{"formula": "Sb3GaAs4", "sg": "R3m", "xc": "DFT (r2SCAN)", "formation enthalpy [eV/atom]": 0.01}
{"formula": "1T-hafnium diselenide", "sg": "P-3m1", "case": "shear strain of +3.6% between the [11-20] and [0001] directions", "xc": "r2SCAN+rVV10", "m_h* (harmonic average over directions) [m_e]": 0.348}
{"formula": "cubic thallium iodide", "sg": "Pm-3m", "xc": "MACE-MPA-0 (machine-learned potential)", "cell volume per atom [Å³/atom]": 39.6, "observed": "volume = 36.99 Å³/atom (diffraction)"}
{"formula": "GeSi3O8", "sg": "R3m", "xc": "vdW-DF-C09", "CBM effective mass [m_e]": 0.75}
{"formula": "AlAg", "sg": "P-6m2", "xc": "DFT (PBEsol)", "cell volume per atom [Å³/atom]": 16.2, "observed": "AlAg (R-3m): volume = 17.18 Å³/atom (diffraction)"}
{"formula": "MnCo2Ge", "sg": "Fm-3m", "xc": "DFT (PBEsol)", "remark": "doubtful", "net magnetization [μB/atom]": 1.25, "observed": "saturation moment per atom = 1.25 μB (polycrystal, 4.2 K, magnetisation at 70 kOe)"}
{"formula": "NiPt2CoSi2", "sg": "R-3m", "xc": "DFT (LDA)", "a-axis lattice constant [Å]": 3.600, "unit-cell parameter c [Å]": 22.38, "ρ_calc [g/cm³]": 11.18, "avg. NN distance r_NN [Å]": 2.414}
{"formula": "HfZr2S5Se", "sg": "P3m1", "case": "+2.25% shear strain between [1-100] and [11-20]", "xc": "PBE+D3(BJ)", "remark": "doubtful: the gap is so narrow that the bands may be inverted", "CBM effective mass [m_e]": 0.50}